First-principles data

We ran r2SCAN+rVV10 on TlAgS (#129) and found that its largest normal-mode wavenumber at the simulation cell's Brillouin-zone center is 237.0 cm⁻¹. We ran DFT-PBEsol on BaZnAl3 (#107) and found that its density of states within about 0.2 eV of the Fermi energy is 0.340 states/eV per atom, its VRH shear modulus G is 41.24 GPa, its Young's modulus (Voigt–Reuss–Hill average) is 99.74 GPa, its elastic constant C11 is 104.3 GPa, its elastic constant C12 is 20.53 GPa and its elastic constant C13 is 43.76 GPa. We ran DFT-PBEsol on Ta4NiAl (#97) and found that its mean atomic volume is 16.0 Å3/atom. When LaFe2Ge (#166) is calculated with PET-OMat-S (machine-learned potential), the largest normal-mode wavenumber at the simulation cell's Brillouin-zone center is 292.9 cm⁻¹. We ran DFT (LDA) on HfZrCB (#123) and found that its computed E_gap is 0.00 eV. We ran DFT-HSE06 on CsRbNa2Zr2O6 (#38) and found that its computed E_gap is 5.32 eV. We ran PET-OMat-S (machine-learned potential) on BaPt2BAs (#107) and found that its ΔEf is -0.50 eV/atom. We ran PET-OMat-S (machine-learned potential) on L12-ordered Pt3Ni and found that its largest normal-mode wavenumber at the simulation cell's Brillouin-zone center is 218.2 cm⁻¹. When Au2PSe4 (#121) is calculated with DFT-HSE06 (remark: doubtful: it includes the strain energy of another functional's geometry), the ΔEf is 0.04 eV/atom. Experiment gives NiAl (Pm-3m) a Poisson's ratio of 0.313 (polycrystal, 295 K). Experiment gives NiAl (Pm-3m) a shear modulus of 76 GPa and a Young's modulus of 184 GPa (293 K). We ran PET-OMAD-S (machine-learned potential) on NiAl (C2/m) and found that its VRH shear modulus G is 70.47 GPa, its Young's modulus (Voigt–Reuss–Hill average) is 183.2 GPa, its total energy with respect to the CsCl structure type is 67.04 meV/atom, its Poisson's ratio νH in the Hill approximation is 0.300, its polycrystalline longitudinal sound velocity is 6.441 km/s and its transverse elastic wave velocity in the polycrystal is 3.442 km/s. When Te (#221) (pressurized to 4.5 GPa) is calculated with LDA (VWN), the density of states within about 0.2 eV of the Fermi energy is 0.518 states/eV per atom, the average Fermi velocity is 16.59 10⁵ m/s, the direction-averaged Drude plasma frequency is 11.40 eV and the directionally averaged resistivity–mean free path product is 6.301 10⁻¹⁶ Ω m². We ran M08-HX on Sn2O3 (#12) (biaxial ε∥ = +2%, (001) plane) and found that its computed E_gap is 4.62 eV. When BaRuP (P4/nmm) (on the lattice of SrRuP) is calculated with DFT-r2SCAN, the mean nearest-neighbour (NN) spacing is 2.634 Å and the ⟨dNN⟩ (Ba site, 8-fold coordination) is 3.342 Å. When A15 Mo3Al is calculated with TM, the ΔEf is -0.24 eV/atom. When Ca2Rh3Zn (#166) is calculated with PET-MAD-S 1.6 (machine-learned potential), the bulk modulus is 119 GPa. We ran DFT-PBEsol on SrAl2C2 (#164) (biaxial ε∥ = +0.8%, (0001) plane) and found that its E_strained − E_unstrained is 1.531 meV/atom and its average in-plane stress (tensile positive) is 2.331 GPa.